Calculated properties

Task: estimate the HSEsol result for BaSrTi2O6 in Fm-3m.
Answer: theoretical Eg 3.3 eV
As measured, BaSrTi2O6 (alloy, Pm-3m) has a band gap of 3.46 eV (film, optical absorption edge).

Q: What does PBE give for defect chalcopyrite cadmium indium telluride?
A: The theoretical Eg is 0.8 eV.
Experimentally, CdIn2Te4 (I-4) has a band gap of 1.15 eV (293 K, indirect, unpolarized, optical absorption).